DFT results

formula	symmetry	theory	remark	ε(0)	expt.
K3NaTeSeO6	P3, trigonal	GGA-PBEsol	-	9.4	-
Ga6PN5	Cm, monoclinic	GGA-PBEsol	doubtful	13.5	-
K4ZnP2	R-3m, rhombohedral	GGA-PBE	doubtful	8.8	-
nitratine (NaNO3)	R-3c	GGA-PBEsol	-	5.5	static permittivity 6.85 (powder, 292 K, radio-frequency dielectric measurement)
HfGe2SiO8	Cmmm, orthorhombic	GGA-PBEsol	-	28.0	-
chalcopyrite zinc germanium phosphide	-	GGA-PBE	doubtful	14.0	static permittivity 11.48 (chalcopyrite)
Cs2LiInCl6	Fm-3m, cubic	GGA-PBEsol	-	12.0	-
ordered CsBr0.5Cl0.5	P4/mmm, tetragonal	GGA-PBEsol	-	9.1	-